Calculated properties

Within DFT-r2SCAN, tetragonal Ni$_{12}$AlSn$_3$ (space group No. 123) is found to have a total magnetic moment per atom of 0.08 Bohr magnetons per atom. Li₃US₄ (space group No. 139) was studied in DFT-r2SCAN, where its volume equals 18.7 Å³ per atom. Within r2SCAN+rVV10, monoclinic Tl$_3$Sn$_2$TaS$_6$ (space group No. 12) is found to have a thallium 6s occupation number per atom of 1.9, a VBM-referenced center of mass of the occupied Tl 6s partial DOS of -5.41 eV, a thallium 6p occupation number per atom of 1.0, a tin 5s occupation number per atom of 1.8, a VBM-referenced center of mass of the occupied Sn 5s partial DOS of -5.91 eV and a tin 5p occupation number per atom of 1.6. hexagonal Eu$_5$Zr$_3$S$_{12}$ (space group No. 189) was studied in DFT-HSE06, where its computed energy gap for one spin direction equals 2.03 eV. Within DFT-r2SCAN, trigonal CaCu$_2$AgAs$_2$ (space group No. 164) is found to have a plasma energy of 3.46 eV, a √⟨v_F²⟩ of 4.12 ×10⁵ m/s, an interconnect figure of merit ρλ of 19.0 ×10⁻¹⁶ Ω m², an ω$_p$,min of 2.06 eV, a ħω_p (max) of 3.98 eV and a ρ × λ (best axis) of 15.4 ×10⁻¹⁶ Ω m². Within r2SCAN+rVV10 shifted to the HSE06 gap, triclinic C$_{16}$H$_{14}$O$_7$ (space group No. 2) is found to have a static index of refraction (electronic only) of 1.83, an optical dielectric constant of 3.36, a refractive index n (λ = 589 nm) of 2.05, a long-wavelength Δn of 0.588, a birefringence value (Δn) at λ = 589 nm of 1.019 and a threshold energy for direct absorption of 1 per micrometer of 2.60 eV. Within r2SCAN+U, YCu3(OH)6Cl3 (space group P-3m1) is found to have a volume of 11.7 Å³ per atom. Within DFT-r2SCAN, α-Ti$_2$Be$_{17}$ is found to have a V$_{zz}$(Ti) of 0.07 ×10²¹ V/m², an electric field gradient asymmetry η at the titanium nucleus of 0.00, a magnitude of C$_Q$(Ti) of 0.412 MHz and a highest nuclear quadrupole resonance frequency of titanium of 0.088 MHz. Sc4Ga2Al5 (space group P2/m) was studied in DFT-r2SCAN, where its volume equals 18.6 Å³ per atom. Within DFT-r2SCAN, monoclinic InTa$_5$S$_8$ (space group No. 12) is found to have an interband part of Im ε(ω) at a photon energy of 3 eV of 9.5 and an interband part of Im ε(ω) at a photon energy of 5 eV of 7.7. Zr2BrCl5 (space group Amm2) was studied in r2SCAN+rVV10, where its minimum Zr–Cl interatomic distance equals 2.53 Å and its minimum Zr–Br interatomic distance equals 2.71 Å. trigonal FeZrSbO$_6$ (space group No. 149) was studied in r2SCAN+U, where its enthalpy of formation equals -2.36 eV atom⁻¹. Within r2SCAN+rVV10, tetragonal Ra$_2$AmS$_6$ (space group No. 137) is found to have an Am local moment of 5.58 μ_B. Within DFT-r2SCAN, tetragonal ThRh$_2$Ge$_2$ (space group No. 139) (remark: metallic, and in good metals electrons carry most of the heat) is found to have a Pugh ratio (K/G) of 2.14, a longitudinal elastic wave velocity (v$_l$) of 4.92 km/s, a speed of sound (transverse waves) of 2.64 km/s, an average sound velocity of 2.95 km/s, a θ$_{Debye}$ of 334 K and a minimum lattice thermal conductivity of 0.82 W/(m K). Within DFT-r2SCAN, tetragonal Ti$_2$Co$_2$IrPtZn$_2$ (space group No. 115) is found to have a titanium 3d occupation number per atom of 3.0, a titanium 3d band centre (filled states only, Fermi level at zero) of -2.46 eV, a cobalt 3d occupation number per atom of 7.9, a cobalt 3d band centre (filled states only, Fermi level at zero) of -1.96 eV, an iridium 5d occupation number per atom of 8.2 and an iridium 5d band centre (filled states only, Fermi level at zero) of -3.18 eV. monoclinic Au$_6$GaSb$_2$ (space group No. 12) was studied in DFT-r2SCAN, where its average atomic basin volume of gold from Bader analysis equals 22.5 Å^3, its average atomic basin volume of gallium from Bader analysis equals 14.5 Å^3 and its average atomic basin volume of antimony from Bader analysis equals 23.5 Å^3. rhombohedral Hf$_2$Ni$_3$Zn$_2$ (space group No. 166) was studied in DFT-r2SCAN, where its perceptual lightness L* equals 76, its CIELAB a* equals 4, its b* (CIELAB color) equals 5 and its CIELAB chroma equals 6. orthorhombic CaMg$_{14}$CrO$_{16}$ (space group No. 47) was studied in r2SCAN+U, where its Pugh ratio (K/G) equals 1.36, its longitudinal elastic wave velocity (v$_l$) equals 9.31 km/s, its speed of sound (transverse waves) equals 5.67 km/s, its average sound velocity equals 6.26 km/s, its θ$_{Debye}$ equals 874 K and its minimum lattice thermal conductivity equals 2.5 W/(m K). tetragonal Ti$_2$CrIr$_2$PdAl$_2$ (space group No. 115) was studied in DFT-r2SCAN, where its unscreened intraband plasma energy equals 3.19 eV, its lowest principal unscreened plasma frequency equals 3.10 eV, its lowest volume plasmon energy E$_p$ equals 19.31 eV, its solar absorptance at zero transmittance equals 49 %, its visible transmittance T$_{vis}$ at a film thickness of 10 nm equals 22 % and its hyperbolic bandwidth equals 0.00 eV. Within DFT-r2SCAN, tetragonal Ti$_3$Co$_2$Au (space group No. 123) is found to have an average Bader charge of Ti of 1.29 e, an average Bader charge of Co of -1.32 e and an average Bader charge of Au of -1.22 e. hexagonal BaAgAs (space group No. 187) was studied in r2SCAN+rVV10, where its electronic density of states at the Fermi level N(E$_F$) equals 0.004 per eV per atom. Within r2SCAN+rVV10, monoclinic CaGe$_2$Br$_6$ (space group No. 12) is found to have a germanium 4s occupation number per atom of 2.0, a VBM-referenced center of mass of the occupied Ge 4s partial DOS of -6.03 eV, a germanium 4p occupation number per atom of 1.6, a bromine 4p occupation number per atom of 5.4 and a VBM-referenced center of mass of the occupied Br 4p partial DOS of -2.21 eV. rhombohedral Ag$_8$SF$_6$ (space group No. 148) was studied in DFT-r2SCAN, where its density of states effective mass for electrons equals 0.38 m_e, its effective density of states in the conduction band at room temperature equals 5.8e+18 per cm³, its energy separation to the next conduction band equals 2.56 eV, its effective mass of holes equals 1.6 m_e, its m*$_{DOS}$,h equals 3.3 m_e and its effective density of states in the valence band at room temperature equals 1.5e+20 per cm³. Within DFT-r2SCAN, monoclinic In$_2$P$_2$O$_7$ (space group No. 14) is found to have an energy separation between the two highest valence bands of 0.00 eV. Within DFT-r2SCAN, tetragonal Nb$_3$Rh$_2$Ir (space group No. 123) is found to have an optical reflectivity R at 450 nm of 62 %, an optical reflectivity R at 550 nm of 61 %, an optical reflectivity R at 633 nm of 58 % and an optical reflectivity R at 650 nm of 57 %. monoclinic Cu$_2$MgIn$_2$S$_5$ (space group No. 8) was studied in GW (G0W0 from r2SCAN), where its quasiparticle renormalization factor Z at the VBM equals 0.68 and its Z$_{CBM}$ equals 0.78. Within DFT-r2SCAN, Sc2PtCu (space group Fm-3m) is found to have a scandium 3d occupation number per atom of 1.9, a scandium 3d band centre (filled states only, Fermi level at zero) of -2.48 eV, a platinum 5d occupation number per atom of 9.0, a platinum 5d band centre (filled states only, Fermi level at zero) of -3.97 eV, a copper 3d occupation number per atom of 9.7 and a copper 3d band centre (filled states only, Fermi level at zero) of -3.24 eV. orthorhombic Sc$_2$MoC$_3$ (space group No. 55) was studied in DFT-r2SCAN, where its worst-axis resistivity scaling figure of merit ρ$_0$ × λ equals 53.9 ×10⁻¹⁶ Ω m². Na6RhF12 (space group P-1) was studied in DFT-r2SCAN, where its depth of the opposite-spin VBM below the overall VBM equals 0.18 eV and its opposite-spin conduction band edge above the CBM equals 2.36 eV. Na2Ca2(CO3)3 (space group Amm2) was studied in DFT-r2SCAN, where its band gap pressure coefficient equals 53.6 meV/GPa, its computed band gap volume deformation potential equals -3.56 eV, its computed slope of the minimum direct gap vs. ln(V/V$_0$) equals -3.56 eV and its bulk modulus of elasticity equals 66.4 GPa. When it is measured, the bulk modulus is 56.6 GPa (single crystal, single-crystal X-ray diffraction to 14 GPa). Within DFT-r2SCAN, Sc3Pd4Zn2 (space group C2/m) (remark: metallic, and in good metals electrons carry most of the heat) is found to have a Pugh ratio (K/G) of 3.16, a longitudinal elastic wave velocity (v$_l$) of 4.63 km/s, a speed of sound (transverse waves) of 2.18 km/s, an average sound velocity of 2.46 km/s, a θ$_{Debye}$ of 286 K and a minimum lattice thermal conductivity of 0.76 W/(m K). tetragonal MnPt$_{15}$Cu$_4$ (space group No. 123) was studied in DFT-r2SCAN, where its enthalpy of formation equals -0.21 eV atom⁻¹.